DFT results

| formula | symmetry | method | computed band-gap energy [eV] | lab value |
|---|---|---|---|---|
| Rh9(NH3)2(AsS)9 | P21 | HSE | 1.09 | - |
| Ca3MoO6 | R-3c | r²SCAN | 2.78 | - |
| ZrPd2 | P6222 | HSE | 0.00 | - |
| NiAs | Cmcm | r²SCAN | 0.00 | NiAs (niccolite, P63/mmc): band gap 0 eV (metallic, no gap) |
| Yb6Cu22Al | Fm-3m | r²SCAN | 0.00 | - |
| Sc$_{15}$MgGdBa$_{15}$O$_{40}$ | P1 | r²SCAN | 3.12 | - |
| In$_{2}$Cs$_{3}$Sb$_{3}$ | Cmcm | r²SCAN | 0.27 | - |
| LaSF | P6$_{3}$/mmc | HSE | 3.91 | LaSF (P4/nmm): band gap 2.71 eV (powder, diffuse reflectance) |
| TiCoGe2 | Pbam | r²SCAN | 0.00 | - |
| TlNaF$_{4}$ | P3 | HSE | 4.29 | - |
| AlBe$_{6}$Mg$_{4}$LiH$_{24}$ | Cm | HSE | 5.57 | - |
| Rh2O3(II)-type Ga$_{2}$O$_{3}$ | - | G0W0 with spin-orbit coupling | 4.82 | Ga2O3 (C2/m): band gap 4.9 eV (direct) |
| CaSiB$_{2}$O$_{6}$ | R-3 | HSE | 7.86 | - |
| Zn$_{7}$Fe$_{40}$Ti | Cm | r²SCAN | 0.00 | - |
| LaKS$_{2}$ | R-3m | HSE | 3.49 | LaKS2 (R-3m): optical gap 3.82 eV (at room temperature, from the photoluminescence excitation spectrum, on a lightly Eu-doped single crystal) |
| LaCa$_{2}$PI$_{4}$ | P3m1 | HSE | 2.74 | - |